Calculated properties

Crystal, Space group, experimental value, Functional, Shear modulus [GPa], Young's modulus [GPa]
stishovite (SiO2), -, "shear modulus = 220.3 GPa (stishovite), Young's modulus = 536.16 GPa (stishovite, 298 K, isotropic aggregate average from single-crystal elastic constants)", r2SCAN meta-GGA, 226, 546
Ti3Mn5Al, P63/mcm, -, GGA-PBEsol, 78, 207
Z phase (CrNbN), -, -, GGA-PBEsol, 175, 441
Al2O3, P2/m, Al2O3 (R-3c): shear modulus = 163.1 GPa; Al2O3 (phase not stated): Young's modulus = 370 GPa (>99.8% purity), r2SCAN meta-GGA, 54, 138
Rb2BaTe2O8, R-3m, -, r2SCAN meta-GGA, 16, 41
K2CuCo2(SH)S3, Aem2, -, r2SCAN meta-GGA, 18, 46
Ti5Fe8Ge3, Pm-3m, -, r2SCAN meta-GGA, 144, 355
BeB4O6(OH)2, P21, -, r2SCAN meta-GGA, 126, 286
C15 ScIr2, Fd-3m, -, r2SCAN meta-GGA, 107, 279
SrCeEuYBi2Au2O12, P1, -, r2SCAN meta-GGA, 37, 98
MnNbO3, P-1, -, r²SCAN+U, 59, 158
La2FeGa6, Fm-3m, -, r2SCAN meta-GGA, 42, 105
CrB2C2, Pnnm, -, r2SCAN meta-GGA, 159.8, 379
CoPd5Sb3, Amm2, -, r2SCAN meta-GGA, 19, 54
Mn2Os2O7, I4122, -, r²SCAN+U, 89, 227
SrY2Te4, C2/m, -, r²SCAN+rVV10, 20, 49